NiAs-type molybdenum mononitride, +1.2% uniaxial deformation along [0001]; DFT (PBE); atomic volume: 10.1 A^3/atom; vs expt.: unstrained MoN (P63mc): volume 10.01 Å³/atom (diffraction)
NbN (niobium mononitride) in P63mc, at 6 gigapascals; DFT (PBE); density of electronic states g(E) within roughly 0.2 eV on either side of the Fermi level: 0.299 states/eV per atom; average electron speed at the Fermi level: 3.300 10⁵ m/s
CdHfSi2O7 in C2, -0.8% biaxial strain in the (100) plane; DFT (PBEsol); atomic volume: 12.1 A^3/atom
Cs2RbBiF6 in Fm-3m; DFT (r2SCAN); unit-cell parameter a: 9.810 Å; volumetric mass density: 4.744 g/cc; mean NN distance: 2.539 Å; minimum first-shell coordination distance d_min of Cs: 3.474 Å; largest Cs–ligand distance in the first coordination shell: 3.474 Å; vs expt.: a = 9.72 Å (diffraction)
ordered W0.4Mo0.6N in P-6m2, (0001) plane strained biaxially by +1.6%, remaining dimensions unchanged; PET-MAD-S 1.6 (machine-learned potential); strain energy E_s: 10.04 meV/atom; half-trace of the in-plane stress tensor (compression negative): 9.687 GPa
GeSi2O6 in C2, -1.2% uniaxial strain along [001]; HSE06@PBE; calculated E_g (direct): 6.863 eV
NaOH (sodium hydroxide) in R3m; DFT (PBEsol); calculated electronic band gap: 3.35 eV
Na4Ni3ZnF12 in Im-3m; PBE+U; magnetic moment per atom: 0.10 μB/atom
ordered CdSe0.5Te0.5 in R-3m, ε_biax = -1.2% in the (0001) plane; DFT (PBEsol); unit-cell parameter a: 4.041 Å; c-axis lattice parameter: 20.70 Å; volumetric mass density: 7.341 g/cc; mean NN distance: 2.866 Å; minimum first-shell coordination distance d_min of Te: 2.977 Å; largest Te–ligand distance in the first coordination shell: 2.977 Å
α-tin in Fd-3m; MACE-MPA-0 (machine-learned potential); atomic volume: 35.8 A^3/atom; vs expt.: volume 34.19 Å³/atom (diffraction)
SnSi7C8 in P3m1; MACE-MPA-0 (machine-learned potential); isotropic shear modulus μ (Hill approximation): 138.7 GPa; Young's modulus (Voigt–Reuss–Hill average): 339.1 GPa; C11: 410.6 GPa; C12: 121.5 GPa; C13: 72.98 GPa; C33: 476.6 GPa
LiIn3 in Pm-3m, lattice parameters set to YIn3 values; PET-OMAD-S (machine-learned potential); isotropic shear modulus μ (Hill approximation): 10.76 GPa; Young's modulus (Voigt–Reuss–Hill average): 28.95 GPa; C11: 46.43 GPa; C12: 23.55 GPa; C44: 10.33 GPa; Poisson's ratio (Hill): 0.345
YAlO3 in R-3c, on the lattice of LaAlO3; DFT (PBEsol); lowest optical-branch frequency at the BZ center (negative for an imaginary mode): -99.42 cm^-1; average high-frequency dielectric constant: 4.289; isotropically averaged refractive index n(λ → ∞): 2.071; optical birefringence (extraordinary minus ordinary): -0.045; vs expt.: unstrained YAlO3 (Pnma): refractive index 1.95, size of the birefringence 0.017 (single crystal, at 589 nm); unstrained YAlO3 (orthorhombic distorted perovskite (Pbnm), Pnma): electronic permittivity 3.625 (single crystal, along b, 300 K, spectroscopic ellipsometry)
ordered Hf0.25Zr0.25Ti0.5S2 in Pm; DFT (PBE); conduction-band effective mass: 0.48 m0
K2NiF4-type strontium orthostannate in I4/mmm; rigid-ion Morse (force field); atomic volume: 15.0 A^3/atom
Hf3P2S3 in P-62m, (0001) plane strained biaxially by -4.5%, remaining dimensions unchanged; DFT (PBE); density of electronic states g(E) within roughly 0.2 eV on either side of the Fermi level: 0.173 states/eV per atom; strain energy E_s: 95.23 meV/atom; half-trace of the in-plane stress tensor (compression negative): -19.07 GPa